{"formula": "tetragonal ordered ZnSe0.8Te0.2", "sg": "I-4m2", "xc": "SevenNet-l3i5 (machine-learned potential)", "formation energy per atom [eV per atom]": -0.66}
{"formula": "MnP-type PtSi", "xc": "r2SCAN meta-GGA", "formation energy per atom [eV per atom]": -0.69, "observed": "formation enthalpy = -120 kJ/mol, or -0.62 eV/atom (298.15 K)"}
{"formula": "orthorhombic Hf2ZrTiO8", "sg": "Cmm2", "xc": "SevenNet-0 (machine-learned potential)", "formation energy per atom [eV per atom]": -3.37}
{"formula": "rhombohedral MgCdSn2O6", "sg": "R3", "xc": "DFT (PBEsol)", "formation energy per atom [eV per atom]": -1.86}
{"formula": "trigonal TaNbC", "sg": "P3m1", "xc": "DFT (PBE)", "formation energy per atom [eV per atom]": -0.61}
{"formula": "trigonal PtS2", "sg": "P-3m1", "xc": "DFT (PBE)", "remark": "doubtful: it includes the strain energy of another functional's geometry", "formation energy per atom [eV per atom]": -0.40, "observed": "formation enthalpy = -110.9 kJ/mol (hexagonal, 298 K)"}
{"formula": "Fe2CoPt2Ni3", "sg": "C2/m", "xc": "AM05", "remark": "doubtful: it includes the strain energy of another functional's geometry", "formation energy per atom [eV per atom]": -0.09}
{"formula": "trigonal Ta2NbC3", "sg": "P-3m1", "xc": "PET-OMAD-S (machine-learned potential)", "formation energy per atom [eV per atom]": -0.67}
{"formula": "monoclinic Ga3Te2Se", "sg": "Cm", "case": "2D form, layer count 1", "xc": "r²SCAN+D3(BJ)", "remark": "doubtful: it includes the strain energy of another functional's geometry", "formation energy per atom [eV per atom]": -0.43}
{"formula": "tetragonal ordered Ga0.8Al0.2As", "sg": "I-4", "xc": "DFT (PBEsol)", "formation energy per atom [eV per atom]": -0.33}
{"formula": "monoclinic In2Al2Se5S", "sg": "C2", "xc": "DFT (PBEsol)", "formation energy per atom [eV per atom]": -0.66}
{"formula": "monoclinic ordered InTe0.5Se0.5", "sg": "Cm", "xc": "PBE+D3(BJ)", "formation energy per atom [eV per atom]": -0.36}
{"formula": "trigonal ordered CdS0.5Se0.5", "sg": "P3m1", "xc": "MACE-MPA-0 (machine-learned potential)", "formation energy per atom [eV per atom]": -0.64}
{"formula": "monoclinic ZnSiO3", "sg": "C2/m", "xc": "revPBE", "remark": "doubtful: it includes the strain energy of another functional's geometry", "formation energy per atom [eV per atom]": -1.85, "observed": "ZnSiO3 (phase not stated): formation enthalpy = -1260 kJ/mol, or -2.612 eV/atom (298 K)"}
{"formula": "TaNbN2", "sg": "P-6m2", "xc": "DFT (PBE)", "remark": "doubtful: it includes the strain energy of another functional's geometry", "formation energy per atom [eV per atom]": -1.17}
{"formula": "WSSe", "sg": "R3m", "xc": "rVV10", "remark": "doubtful: it includes the strain energy of another functional's geometry", "formation energy per atom [eV per atom]": -0.65}
{"formula": "orthorhombic PtCuAl", "sg": "Ima2", "xc": "SevenNet-0 (machine-learned potential)", "remark": "doubtful: it relaxed to a cell whose proportions differ from the given one's by over 8%", "formation energy per atom [eV per atom]": -0.51}
{"formula": "V2WTa3C6", "sg": "P-6", "xc": "r2SCAN meta-GGA", "remark": "doubtful: it includes the strain energy of another functional's geometry", "formation energy per atom [eV per atom]": -0.06}
{"formula": "NiCoIrSi6", "sg": "Imm2", "xc": "r²SCAN+rVV10", "remark": "doubtful: it includes the strain energy of another functional's geometry", "formation energy per atom [eV per atom]": -0.47}
{"formula": "monoclinic ordered PdGe0.25Si0.75", "sg": "Pm", "xc": "DFT (PBEsol)", "formation energy per atom [eV per atom]": -0.59}
{"formula": "orthorhombic VCr3B3C", "sg": "Amm2", "xc": "DFT (PBEsol)", "formation energy per atom [eV per atom]": -0.49}
{"formula": "orthorhombic CoNiSi2", "sg": "Pmm2", "xc": "PET-OMat-S (machine-learned potential)", "formation energy per atom [eV per atom]": -0.45}
{"formula": "orthorhombic CdZnSnO4", "sg": "Pmma", "xc": "DFT (PBE)", "formation energy per atom [eV per atom]": -1.40}
{"formula": "monoclinic InAlSTe", "sg": "C2", "xc": "DFT (PBEsol)", "formation energy per atom [eV per atom]": -0.36}
{"formula": "tetragonal RuO2", "sg": "P42/mnm", "xc": "DFT (PBE)", "remark": "doubtful: it includes the strain energy of another functional's geometry", "formation energy per atom [eV per atom]": -1.02, "observed": "formation enthalpy = -72.8 kcal/mol (298 K)"}
{"formula": "orthorhombic SnSe", "sg": "Pnma", "case": "2D form, layer count 1", "xc": "rev-vdW-DF2", "formation energy per atom [eV per atom]": -0.33}
{"formula": "tetragonal FeCo2Ni3", "sg": "P4mm", "xc": "DFT (PBEsol)", "formation energy per atom [eV per atom]": 0.00}
{"formula": "trigonal Zr3CN2", "sg": "P-3m1", "xc": "DFT-LDA", "remark": "doubtful: it includes the strain energy of another functional's geometry", "formation energy per atom [eV per atom]": -1.79}
{"formula": "orthorhombic ScNb2VB4", "sg": "Amm2", "xc": "DFT (PBE)", "formation energy per atom [eV per atom]": -0.66}
{"formula": "monoclinic SnNbVS6", "sg": "Cm", "case": "2D form, layer count 1", "xc": "r2SCAN meta-GGA", "remark": "doubtful: it includes the strain energy of another functional's geometry", "formation energy per atom [eV per atom]": -0.87}
{"formula": "NaAgGeS3", "sg": "P21", "xc": "rSCAN", "remark": "doubtful: it includes the strain energy of another functional's geometry", "formation energy per atom [eV per atom]": -0.64}
{"formula": "rhombohedral MgS2", "sg": "R-3m", "xc": "r2SCAN meta-GGA", "formation energy per atom [eV per atom]": -1.03}